Calculated properties

r2SCAN+U run on Mn1 Ni1 O6 Y2 (space group C2/m, No. 12) finished: magnetic moment = 0.50 μB per atom; vs measured: Mn1 Ni1 O6 Y2 (P21/c): saturation moment per atom 0.485 μB (polycrystal, magnetisation at 5 K and 5 T)
DFT-r2SCAN run on K2 O6 Te1 Zr1 (space group Fm-3m, No. 225) finished: K/G = 1.47, vl = 8.01 km/s, S-wave velocity VS = 4.78 km/s, average elastic wave velocity vm = 5.29 km/s, Debye temperature θD = 670 K, minimum lattice contribution to the thermal conductivity = 1.8 W/(m·K)
DFT-r2SCAN run on mertieite (Pd8Sb3) finished: average interband ε₂ between 800 and 2500 nm = 50
DFT-r2SCAN run on Fe1 O3 S1 Sr2 (space group P4/nmm, No. 129) finished: R(450 nm) = 25 %, R(550 nm) = 23 %, R(633 nm) = 30 %, R(650 nm) = 29 %
DFT-r2SCAN run on As2 Ba1 Co1 Ni1 (space group I-4m2, No. 119) finished: 5p orbital population per Ba atom (occupied states) = 6.0, EF-referenced center of mass of the occupied Ba 5p partial DOS = -13.96 eV, 3d orbital population per Co atom (occupied states) = 7.8, EF-referenced center of mass of the occupied Co 3d partial DOS = -2.56 eV, 3d orbital population per Ni atom (occupied states) = 8.9, EF-referenced center of mass of the occupied Ni 3d partial DOS = -2.20 eV
DFT-r2SCAN run on Al1 Ca1 Ir1 Zn1 (space group C2/m, No. 12) finished: DOS at EF with SOC = 0.49 per eV per atom, spin-orbit-corrected cohesive energy E_coh = 3.96 eV/atom
r2SCAN+rVV10 run on Cs1 Hf1 K1 Se3 (space group C2/c, No. 15) finished: conduction-band effective mass = 1.60 mₑ
DFT-HSE06 run on Be1 Cs1 Sc1 Se3 (space group Cmcm, No. 63) finished: calculated direct band gap = 2.59 eV, calculated band-gap energy (incl. SOC) = 2.44 eV
DFT-r2SCAN run on Al4 Ir3 La2 Zn1 (space group P-4m2, No. 115) finished: La 5d partial density of states at the Fermi level per eV per La atom = 0.93, La 4f partial density of states at the Fermi level per eV per La atom = 0.11, Ir 5d partial density of states at the Fermi level per eV per Ir atom = 0.58, Zn 3d partial density of states at the Fermi level per eV per Zn atom = 0.020, Al 3p partial density of states at the Fermi level per eV per Al atom = 0.59
DFT-r2SCAN run on Au3 Ga8 Tb3 (space group Immm, No. 71) (remark: metallic, and in good metals electrons carry most of the heat) finished: K/G = 2.30, vl = 3.88 km/s, S-wave velocity VS = 2.04 km/s, average elastic wave velocity vm = 2.28 km/s, Debye temperature θD = 255 K, minimum lattice contribution to the thermal conductivity = 0.63 W/(m·K)
DFT-r2SCAN run on Bi2 Cl1 Eu1 O4 (space group P4/mmm, No. 123) finished: DOS effective mass md* of the conduction band = 12 mₑ, conduction-band effective DOS at 300 K = 1e+21 cm⁻³, E(next same-spin CB) − E(lowest CB) = 0.71 eV, hole effective mass = 6.7 mₑ, hole density-of-states effective mass = 7.0 mₑ, valence band effective density of states Nv at 300 K = 4.7e+20 cm⁻³
DFT-r2SCAN run on Ti3Mo2Rh (space group P4/mmm) finished: first-neighbor distance r(Ti–Mo) = 2.70 angstrom, first-neighbor distance r(Ti–Rh) = 2.71 angstrom
DFT-r2SCAN run on Al2 Ir3 Mn1 (space group P-3m1, No. 164) finished: DOS at EF with SOC = 0.24 per eV per atom, spin-orbit-corrected cohesive energy E_coh = 5.77 eV/atom
DFT-r2SCAN run on B2 Rh5 Sc3 (space group P4/mbm, No. 127) finished: bulk elastic modulus = 189 GPa
DFT-r2SCAN run on Zr2CoAu (space group P4/mmm) finished: optical absorption per unit volume of a small spherical particle in water between 400 and 700 nm = 17 μm²/μm³, optical absorption per unit volume of a small spherical particle in water between 700 and 1350 nm = 6.7 μm²/μm³
r2SCAN+rVV10 run on Be1 O8 Re2 (space group P-3m1, No. 164) finished: Vzz at the Be nucleus = -0.005 ×10²¹ V/m², asymmetry parameter η of the Be EFG tensor = 0.00, Be quadrupolar coupling magnitude = 0.0066 MHz, highest nuclear quadrupole resonance frequency of beryllium = 0.0033 MHz, Vzz at the Re nucleus = -1.07 ×10²¹ V/m², asymmetry parameter η of the Re EFG tensor = 0.00